Computed values

DFT-PBE gives an atomically thin sheet of LaYGeI2 (-1.5% biaxial strain in its plane) (remark: doubtful) an ionization energy of 4.8 eV.
As measured, Bi (R-3m) has a volume of 35.38 Å³/atom (diffraction). PET-OMat-S (machine-learned potential) predicts that simple cubic Bi in Pm-3m has a volume per atom of 35 A^3/atom.
GFN1-xTB (tight binding) gives HfTi3C3N in R3m a volume per atom of 10 A^3/atom.
DFT-PBE gives Co5PdNi4 in P3m1 a net magnetic moment μ of 1.1 μ_B/atom.
DFT-PBEsol gives half-Heusler LiAlGe a VRH Poisson's ratio of 0.169, a longitudinal wave velocity of the polycrystalline aggregate of 6.228 km s⁻¹, an isotropic aggregate V_S of 3.929 km s⁻¹ and a θ_D^el of 492.6 K.
PBE+U predicts that Pb2BiVO6 in P4/mmm (remark: not the ground state) has a density of states at the Fermi energy of 0.052 states/eV per atom, a spin polarization ratio near the Fermi energy of 4.72 % and a largest local magnetic moment (spin contribution) of 1.017 μ_B.
BLYP gives Fe2CoCu in Pmmm a net magnetic moment μ of 1.6 μ_B/atom.
DFT-PBE predicts that BaSnO2S in P4/mmm (remark: doubtful) has an average DOS within approximately ±0.2 eV of the Fermi level of 0.092 states/eV per atom.
SevenNet-0 (machine-learned potential) predicts that ZrCrN2 in P-6m2 (remark: not the ground state) has a lowest ω_opt(Γ) (< 0 if imaginary) of 152.1 cm^-1.
PET-OMat-S (machine-learned potential) predicts that ZrSn3S8 in R-3m (remark: without LO-TO splitting) has an ω_max(Γ) of 311 cm^-1.
DFT-PBE gives Ni2InSb in P2_1 (at 16 GPa) a unit-cell parameter a of 4.866 angstrom, a unit-cell parameter b of 4.944 angstrom, a lattice parameter c of 4.977 angstrom, a theoretical density of 9.853 g/cc, a mean nearest-neighbour distance of 2.533 angstrom and a minimum first-shell coordination distance d_min of In of 2.561 angstrom.
DFT-PBEsol gives Li2ScYS4 in C2/m a theoretical minimum direct energy gap of 1.800 eV.
PET-OMat-S (machine-learned potential) gives MnFeNi6 in P4/mmm (-2.4% biaxial strain in the (001) plane) a volume per atom of 11 A^3/atom.
DFT-PBEsol predicts that Rh5B4 in P6_3/mmc (+2% uniaxial strain along [11-20]) has an average DOS within approximately ±0.4 eV of the Fermi level of 0.333 states/eV per atom, an E_strain of 2.503 meV/atom and an applied uniaxial stress (σ > 0 for tension) of 3.938 GPa.
DFT-PBEsol gives BaSr2Cl6 in P-6 (-3% biaxial strain in the (0001) plane) (remark: doubtful) a reciprocal of the direction-averaged inverse hole effective mass of 1.190 m_0.
DFT (r2SCAN) predicts that HfNb3O8 in Immm (at 6 GPa) has a volume per atom of 12 A^3/atom.
SevenNet-0 (machine-learned potential) predicts that Fe2GaN3 in Imm2 (-1.2% biaxial strain in the (100) plane) has a volume per atom of 10 A^3/atom.
rev-vdW-DF2 gives γ-GeTe (+4.5% shear strain between [001] and [010]) a mean nearest-neighbour distance of 2.866 angstrom, a minimum first-shell coordination distance d_min of Ge of 2.866 angstrom and a longest Ge bond length in the first coordination shell of 3.280 angstrom.
In the lab, SrCu5 (P6/mmm) shows a volume of 16.21 Å³/atom (diffraction). PET-OMAD-S (machine-learned potential) gives CaCu5-type SrCu5 in P6/mmm a volume per atom of 15 A^3/atom.
DFT (LDA) predicts that MoReSe4 in P-6m2 has a net magnetic moment μ of 0.0 μ_B/atom.
MACE-MPA-0+D3(BJ) (machine-learned potential) gives Zr2N2ClBr in Pmm2 a volume per atom of 21 A^3/atom.
DFT-PBEsol predicts that an atomically thin sheet of Hf2N2ClBr (remark: doubtful) has an electron affinity of 4.1 eV.
When unstrained SrCoO3 (cubic perovskite, Pm-3m) is measured, the saturation moment per atom is 0.5 μB. DFT-PBEsol predicts that perovskite SrCoO3 (-3% biaxial strain in the (001) plane) has a net magnetic moment μ of 0.5 μ_B/atom.
DFT-PBE predicts that ScTlGe in F-43m has a theoretical density of 6.794 g/cc, a mean nearest-neighbour distance of 2.946 angstrom, a unit-cell parameter a of 6.802 angstrom and an average Tl-site bond length (8 nearest neighbors) of 2.946 angstrom.
PW91 predicts that Na2YAgBr6 in Fm-3m has a theoretical minimum direct energy gap of 3.040 eV.
DFT-PBE predicts that ScGaS3 in R3c (on the lattice of InGaS3) has a mean nearest-neighbour distance of 2.438 angstrom and an average Sc-site bond length (6 nearest neighbors) of 2.590 angstrom.
PET-OMAD-S (machine-learned potential) gives TaNbAsBi in Imm2 a bulk modulus K of 143 GPa.
MACE-MPA-0 (machine-learned potential) gives TiCrN2 in R-3m (at 1.5 GPa) a volume per atom of 9 A^3/atom.
DFT-PBE gives Cd4Hg2S5Te in P3m1 a bulk modulus K of 48 GPa.
MACE-MPA-0 (machine-learned potential) predicts that Mg2CuO3 in Immm (+1.6% uniaxial strain along [010]) has a volume per atom of 10 A^3/atom.
DFT-PBEsol gives CdCrMnO4 in C2/c (+3.6% shear strain between [100] and [010]) a largest local magnetic moment (spin contribution) of 3.548 μ_B, an E_strain of 2.819 meV/atom and a shear stress σ_s of 2.192 GPa.
HSE06@PBE predicts that GaAlS3 in Cm has a theoretical VBM–CBM gap of 2.3 eV.